| formula | symmetry | system | method | calculated band-gap energy [eV] | lab value |
|---|---|---|---|---|---|
| tetragonal ScAlN₂ | #123 | under an applied pressure of 9 GPa | PBEsol | 0.51 | - |
| hexagonal Y₃TiO₆ | #189 | +2.25% (0001) biaxial strain | LDA | 0.00 | - |
| orthorhombic CsPbClI₂ | #47 | under an applied pressure of 1 GPa | PBEsol | 2.24 | - |
| rhombohedral MnSnCl₆ | #146 | - | rev-vdW-DF2 | 1.10 | - |
| hexagonal ScFe₆Ge₆ | #191 | AFM, alternating (0001) planes | PBEsol | 0.00 | - |
| hexagonal Nb₃MoS₈ | #187 | - | TPSS | 0.00 | - |
| orthorhombic SnSiO₄ | #65 | -2% (001) biaxial strain | HSE06@PBE | 4.40 | - |
| Hf2ZrTiO8 | Pm | - | HSE06 | 4.71 | - |
| monoclinic Sn₃Si₃N₈ | #6 | +2.4% equibiaxial strain in (010), other strain components zero | revTPSS | 1.17 | - |
| tetragonal TiZrO₄ | #115 | in the unit cell of HfZrO₄ | WC | 2.05 | unstrained TiZrO4 (alloy, Pbcn): band gap = 3.65 eV (diffuse reflectance at room temperature) |
| orthorhombic ZrTi₃O₈ | #71 | - | HSE06 | 3.44 | - |
| monoclinic LuScTa₂O₈ | #3 | -2% axial strain in the [001] direction | PBEsol | 4.13 | - |